First-principles data

trigonal CoIrRu4 (P3m1, trigonal) (-2.4% uniaxial strain along [11-20], other dimensions held) was studied in BEEF-vdW, where its computed energy gap equals 0.0 eV.

Within PBEsol, Co5Si6 (Immm) is found to have a formation energy of -0.5 eV/atom.

Within N12, CsCl-type CoSi (-0.8% uniaxial strain along [001]) is found to have a N(E) within ~0.2 eV of E_F of 0.919 states/eV per atom, a mean magnitude of the group velocity on the Fermi surface of 2.576 10⁵ m/s, a spin polarization around the Fermi energy of -50.99 %, a largest on-site spin moment of 0.456 μB, an E_strained − E_unstrained of -0.239 meV atom⁻¹ and a σ (uniaxial, tension positive) of 0.168 GPa.

rhombohedral Ag2Cl6LiSb (R3, rhombohedral) was studied in PBEsol (remark: doubtful), where its m_h* (harmonic average over directions) equals 1.967 m₀.

Within Stillinger-Weber (force field), wurtzite HgTe (remark: without LO-TO splitting) is found to have a maximum zone-center phonon frequency (no LO-TO splitting) of 171 1/cm. Experiment gives HgTe (zinc blende, F-43m) a highest zone-centre phonon of 116 cm⁻¹ (film, 1.5 K, resonant Raman scattering).

Within SevenNet-0 (machine-learned potential), rhombohedral Al2Cu4Ir (R-3m, rhombohedral) is found to have a formation energy of -0.2 eV/atom.

rock-salt CoO (Fm-3m) (+1.6% biaxial strain in the (110) plane) was studied in PBEsol+SOC (remark: not the ground state), where its N(E) within ~0.2 eV of E_F equals 1.862 states/eV per atom, its largest on-site spin moment equals 2.347 μB and its maximum magnitude of the site-projected orbital moment equals 0.158 μB. When unstrained CoO (rock salt, Fm-3m) is measured, the ordered moment is 3.8 μB (for Co).

Within HSE06, monoclinic Nb2NiSi4Ti (Pm, monoclinic) is found to have a volume per atom of 15 Å³/atom.

Ni4Cu5Sn3 (P3m1) was studied in r2SCAN, where its N(E) within ~0.4 eV of E_F equals 0.450 states/eV per atom.

monoclinic S5SeTi2Zr (Cm, monoclinic) was studied in r2SCAN+rVV10 (remark: doubtful), where its electron band mass equals 0.63 m₀.

tetragonal In2Mg (I4/mmm, tetragonal) was studied in r2SCAN, where its density ρ equals 5.891 g/cm³, its average nearest-neighbour interatomic distance equals 3.151 Å, its lattice constant a equals 3.290 Å, its lattice constant c equals 13.23 Å and its average In-site bond length (14 nearest neighbors) equals 3.412 Å.

Within LDA, MgZnSiAl2 (I4mm) is found to have a N(E) within ~0.2 eV of E_F of 0.309 states/eV per atom.

Within r2SCAN, monoclinic Cd2Cl8K2Pd (C2/m, monoclinic) (remark: doubtful) is found to have a m_h* (harmonic average over directions) of 3.911 m₀.

Within PBEsol, tetragonal perovskite O3RuSr (I4/mcm, tetragonal) is found to have a N(E) within ~0.2 eV of E_F of 0.529 states/eV per atom, a spin polarization around the Fermi energy of -20.11 % and a largest on-site spin moment of 0.867 μB. When O3RuSr (Pnma) is measured, the ordered moment is 1.4 μB (for Ru, neutron powder diffraction).

hexagonal Ge2Zr (P6222, hexagonal) was studied in MS1, where its N(E) within ~0.2 eV of E_F equals 0.393 states/eV per atom.

tetragonal Ni3Ti5 (P4/mmm, tetragonal) (+2.4% biaxial strain in the (001) plane) was studied in r2SCAN, where its computed energy gap equals 0.0 eV.

Within r2SCAN, hexagonal In3PdRh2Y3 (P-62m, hexagonal) is found to have a lattice constant a of 7.538 Å, a lattice constant c of 3.904 Å, a density ρ of 7.981 g/cm³ and an average nearest-neighbour interatomic distance of 2.855 Å.

monoclinic Ag3KLi2O6 (C2/m, monoclinic) was studied in r2SCAN, where its average Li-site bond length (10 nearest neighbors) equals 2.682 Å.

Within SevenNet-0 (machine-learned potential), trigonal Ag2Mn7Ru3 (P3m1, trigonal) (remark: without LO-TO splitting) is found to have a maximum zone-center phonon frequency (no LO-TO splitting) of 423 1/cm.

Within PBEsol+DMFT, CaIrO3-type Fe2O3 (-2.4% biaxial strain in the (010) plane) is found to have a computed energy gap of 3.1 eV. In the lab, Fe2O3 (α) shows a band gap of 2.1 eV (approximate, n-type).

Within DD-r2SCANH, C56H62Si2 (P-1) is found to have a computed E_g (direct) of 2.667 eV.

tetragonal Mn5Sc4W (P4/mmm, tetragonal) was studied in optPBE-vdW (remark: doubtful: it includes the strain energy of another functional's geometry), where its formation energy equals 0.0 eV/atom.

Within r2SCAN, trigonal Bi2PSc3 (P-3m1, trigonal) is found to have a computed energy gap of 0.0 eV.

Within HSE06, monoclinic As2W (C2/m, monoclinic) (+1.6% biaxial strain in the (001) plane) is found to have a N(E) within ~0.2 eV of E_F of 0.316 states/eV per atom.

trigonal Cl6CsMnY (P-31m, trigonal) was studied in BLYP (remark: doubtful: it includes the strain energy of another functional's geometry), where its configurational energy (P312 ordering taken as zero) equals 76.46 meV atom⁻¹.

hexagonal Nb2S6W (P-6m2, hexagonal) (at 0.5 GPa) was studied in rev-vdW-DF2, where its N(E) within ~0.2 eV of E_F equals 0.583 states/eV per atom.

stannite Cu2CdSnS4 (I-42m) (+1% uniaxial strain along [100], other dimensions held) was studied in r2SCAN, where its E_strained − E_unstrained equals 0.477 meV atom⁻¹ and its σ (uniaxial, tension positive) equals 0.907 GPa.

hexagonal C2InSnV4 (P-6m2, hexagonal) was studied in MACE-MPA-0 (machine-learned potential), where its compression modulus equals 136 GPa.

Within r2SCAN, Hf3Pt2NiSi3 (P3m1) is found to have a density ρ of 11.15 g/cm³, an average nearest-neighbour interatomic distance of 2.542 Å, a lattice constant a of 4.218 Å, a lattice constant c of 10.33 Å and an average distance from the Hf site to the atoms in its nearest-neighbour shell of 2.700 Å.

Within HSE06, tetragonal Br5Cs2In (P4/mmm, tetragonal) is found to have a volume per atom of 43 Å³/atom.

orthorhombic ordered ZnS0.25Se0.75 (Pmm2, orthorhombic) was studied in r2SCAN, where its electron band mass equals 0.14 m₀.

rhombohedral ordered Hg0.75Zn0.25S0.25Te0.75 (R3m, rhombohedral) was studied in SevenNet-0 (machine-learned potential), where its formation energy equals -0.2 eV/atom.